Computed values

Measurements on LiMnO2 (orthorhombic, Pmmn) find a density of 4.2 g/cm³. We ran r2SCANh on tetragonal LiMnO2 (space group I41/amd) and found that its calculated direct band gap is 2.79 eV, its mass per unit volume is 4.28 g/cm³ and its formation energy ΔE$_{cp}$ relative to the most competing phases is 13 meV atom⁻¹. When MgBe$_2$(PO$_4$)$_2$ (space group P-3c1) is calculated with HSE06, the calculated direct band gap is 7.86 eV. When Y$_{11}$Ga$_{20}$SbO$_{48}$ (space group C2) is calculated with r2SCANh, the calculated direct band gap is 3.86 eV, the mass per unit volume is 5.87 g/cm³ and the formation energy ΔE$_{cp}$ relative to the most competing phases is 17 meV atom⁻¹. When Mg$_2$CdZnS$_4$ (space group I-42m) is calculated with HSE06, the calculated direct band gap is 3.47 eV and the calculated band gap with SOC is 3.45 eV. When Tl$_3$TaO$_4$ (space group Pmn2$_1$) is calculated with HSE06, the calculated direct band gap is 3.63 eV, the calculated band gap with SOC is 2.81 eV, the mass per unit volume is 7.74 g/cm³ and the formation energy ΔE$_{cp}$ relative to the most competing phases is 48 meV atom⁻¹. We ran HSE06 on CsRbLiPO$_4$ (space group Pnma) and found that its calculated direct band gap is 5.80 eV. We ran HSE06 on YRhMoO6 (space group P-31c) and found that its calculated direct band gap is 2.55 eV. When In2ThBr6 (space group C2/c, monoclinic) is calculated with HSE06, the calculated direct band gap is 3.61 eV and the calculated band gap with SOC is 3.50 eV. When LiSbO2 (space group C2/c) is calculated with HSE06, the calculated direct band gap is 3.67 eV and the calculated band gap with SOC is 3.58 eV. We ran HSE06 on Mg$_2$SnSe$_4$ (space group Fd-3m) and found that its calculated direct band gap is 0.44 eV. When CaSn(BO$_3$)$_2$ (space group R-3) is calculated with HSE06, the calculated direct band gap is 6.24 eV and the calculated band gap with SOC is 5.88 eV. We ran HSE06 on Sr$_3$U$_2$N$_6$ (space group C2/m) and found that its calculated direct band gap is 2.56 eV. When Na2ThBr4Cl2 (space group P4_2/mnm, tetragonal) is calculated with r2SCAN, the calculated direct band gap is 4.41 eV. When Sc$_2$TeS$_2$ (space group Immm) is calculated with HSE06, the calculated direct band gap is 2.13 eV and the calculated band gap with SOC is 1.51 eV. When KNaSb$_2$F$_{10}$ (space group P1) is calculated with HSE06, the calculated direct band gap is 4.28 eV and the calculated band gap with SOC is 4.19 eV. When Pb$_2$UO$_5$ (space group Immm) is calculated with HSE06+D3, the calculated direct band gap is 3.22 eV, the calculated band gap with SOC is 2.99 eV, the mass per unit volume is 9.48 g/cm³ and the formation energy ΔE$_{cp}$ relative to the most competing phases is 22 meV atom⁻¹. When Al6As4S3 (space group Cmc21) is calculated with HSE06, the calculated direct band gap is 3.18 eV and the calculated band gap with SOC is 2.95 eV. We ran HSE06 on Mg4RuO5 (space group C2/m) and found that its calculated direct band gap is 3.37 eV and its calculated band gap with SOC is 2.71 eV. We ran r2SCAN+rVV10 on Ti$_5$Os$_8$Sn$_3$ (space group Pm-3m) and found that its calculated direct band gap is 0.38 eV and its calculated band gap with SOC is 0.25 eV. We ran HSE06 on ThPtGe (space group F-43m) and found that its calculated direct band gap is 0.87 eV and its calculated band gap with SOC is 0.55 eV. We ran HSE06 on Tl$_2$MoO$_6$ (space group C2/c) and found that its calculated direct band gap is 1.87 eV. As measured, Ga2O3 (C2/m) has a smallest direct gap of 4.76 eV (β, monoclinic), a band gap of 4.6 eV (beta, monoclinic, powder, 300 K, diffuse reflectance) and a density of 5.88 g/cm³ (beta). We ran HSE06 on β-gallium oxide (space group C2/m) and found that its calculated direct band gap is 4.17 eV, its calculated band gap with SOC is 4.17 eV, its mass per unit volume is 5.91 g/cm³ and its formation energy ΔE$_{cp}$ relative to the most competing phases is -267 meV atom⁻¹. When BiCoTeO$_6$ (space group P-31c) is calculated with HSE06, the calculated direct band gap is 3.36 eV. We ran HSE06 on Ti$_8$Nb$_3$SbO$_{26}$ (space group P2/m) and found that its calculated direct band gap is 3.81 eV. When Ba$_2$AgP (space group Fm-3m) is calculated with HSE06, the calculated direct band gap is 0.90 eV and the calculated band gap with SOC is 0.60 eV. When ordered HgSe$_{0.25}$S$_{0.75}$ (space group Pmn2$_1$) is calculated with HSE06, the calculated direct band gap is 0.30 eV. We ran HSE06 on magnesium arsenate (space group P4$_3$32) and found that its calculated direct band gap is 5.26 eV, its mass per unit volume is 4.16 g/cm³ and its formation energy ΔE$_{cp}$ relative to the most competing phases is 38 meV atom⁻¹. When Al3RhO6 (space group R3) is calculated with HSE06, the calculated direct band gap is 4.44 eV. When CuMg$_5$O$_6$ (space group C2/m) is calculated with HSE06, the calculated direct band gap is 3.67 eV, the mass per unit volume is 4.17 g/cm³ and the formation energy ΔE$_{cp}$ relative to the most competing phases is 29 meV atom⁻¹. In experiments on Ga2Se3 (Cc), the band gap is 1.98 eV (β, 300 K, electrical) and the band gap is 2.04 eV (β, 77 K, indirect, electroabsorption). We ran HSE06 on monoclinic gallium(III) selenide and found that its calculated direct band gap is 2.10 eV, its calculated band gap with SOC is 2.03 eV, its mass per unit volume is 4.90 g/cm³ and its formation energy ΔE$_{cp}$ relative to the most competing phases is -16 meV atom⁻¹. When GaSe (P63/mmc) is measured, the smallest direct gap is 1.97 eV (powder, diffuse reflectance) and the band gap is 2.0 eV. We ran HSE06 on β-GaSe (space group P63/mmc) and found that its calculated direct band gap is 1.88 eV and its calculated band gap with SOC is 1.85 eV. We ran HSE06 on Y$_2$MgSiO$_6$ (space group P2$_1$/c) and found that its calculated direct band gap is 7.50 eV and its calculated band gap with SOC is 7.38 eV.